compound & space group & case & functional & remark & result & measured \\
\hline
KSb$_2$Se$_4$ & P$\bar{1}$, #2 & neutral Se-on-Sb antisite defect ($\mathrm{Se_{Sb}}$) (5-fold site), 28 atoms per supercell & r2SCANh & doubtful & calculated widest gap near the Fermi level 0.829 eV & - \\
PbAt$_2$ & C2/m, #12 & I at the At position ($\mathrm{I_{At}}$), 1-in-24 replacement & rVV10 & - & calculated widest gap near the Fermi level 1.346 eV; calculated gap between filled and empty levels 1.346 eV & - \\
HfSnS$_3$Se & P$\bar{1}$, #2 & As at the S position ($\mathrm{As_{S}}$) (site 1 of 3), 1-in-12 replacement & HISS & - & calculated widest gap near the Fermi level 0.711 eV; calculated gap between filled and empty levels 0.000 eV; net spin moment of the cell 1 μB; largest spin moment on one atom 0.416 μB & - \\
H$_2$CuSeO$_5$ & P$\bar{1}$, #2 & neutral O vacancy ($\mathrm{V_{O}}$) (site 5 of 5), 36 atoms per supercell & r2SCANh & doubtful & calculated widest gap near the Fermi level 2.346 eV & - \\
lithium aluminum gallium oxide (Li$_3$AlGa$_2$O$_6$) & C2/m, #12 & Ni at the Li position ($\mathrm{Ni_{Li}}$) (site 2 of 2), 1-in-12 replacement & HSE12s & doubtful & calculated widest gap near the Fermi level 2.479 eV & - \\
magnesium cadmium zinc sulfide (Mg$_2$Cd$_3$ZnS$_6$) & P3m1, #156 & Cu at the Cd position ($\mathrm{Cu_{Cd}}$) (site 1 of 3), 1-in-12 replacement & N12 & doubtful: the moment doesn't fit the electron count, so bands are partly filled on this k-mesh & calculated widest gap near the Fermi level 1.711 eV; calculated gap between filled and empty levels 0.000 eV & - \\
NaBaScSi$_2$O$_7$ & P2$_1$/m, #11 & neutral O vacancy ($\mathrm{V_{O}}$) (site 4 of 5), 24 atoms per supercell & r2SCAN+rVV10 & - & calculated widest gap near the Fermi level 3.162 eV; calculated gap between filled and empty levels 3.162 eV & - \\
wurtz-stannite Cu$_2$ZnSiS$_4$ & - & Te at the S position ($\mathrm{Te_{S}}$) (site 1 of 3), 1-in-16 replacement & HSE & - & calculated widest gap near the Fermi level 2.250 eV; calculated gap between filled and empty levels 2.250 eV & undoped Cu2ZnSiS4 (orthorhombic, wurtzite-derived, Pmn21): band gap = 3.04 eV \\
Pb2SnSeTe2 & P3m1 & neutral Te interstitial, 24-atom cell & HSE & - & calculated widest gap near the Fermi level 0.339 eV; calculated gap between filled and empty levels 0.339 eV & - \\
Ba2TlNbO6 & R-3 & Sr substituting for Ba, 1 in 8 & r2SCANh & - & calculated widest gap near the Fermi level 3.514 eV; calculated gap between filled and empty levels 3.514 eV & - \\
gallium sulfide (GaS) & R$\bar{3}$m, #166 & - & GW (G0W0 from PBE) & - & calculated widest gap near the Fermi level 2.486 eV; calculated gap between filled and empty levels 2.486 eV & GaS (3-layer polytype, R-3m): band gap = 2.55 eV (film, room-temperature photoluminescence) \\
wurtzite ZnSe & - & - & RS-DDH & - & calculated widest gap near the Fermi level 2.520 eV; calculated gap between filled and empty levels 2.520 eV & band gap = 2.8 eV (wurtzite) \\
barium scandium oxide (Ba$_2$Sc$_2$O$_5$) & Pbam, #55 & - & HSE & - & calculated widest gap near the Fermi level 4.183 eV; calculated gap between filled and empty levels 4.183 eV & - \\
ε-In$_2$S$_3$ & - & Se at the S position ($\mathrm{Se_{S}}$), 1-in-24 replacement & HSE & - & calculated widest gap near the Fermi level 1.355 eV; calculated gap between filled and empty levels 1.355 eV & undoped In2S3 (β, I41/amd): band gap = 2.1 eV (indirect) \\
Rb3K3Pd3SiC5 & P31m & middle pair & LC-ωPBE & - & calculated widest gap near the Fermi level 4.972 eV; calculated gap between filled and empty levels 4.972 eV & - \\
CdHgZn4S6 & P3m1 & - & GGA-PBEsol & - & calculated widest gap near the Fermi level 0.900 eV; calculated gap between filled and empty levels 0.900 eV & - \\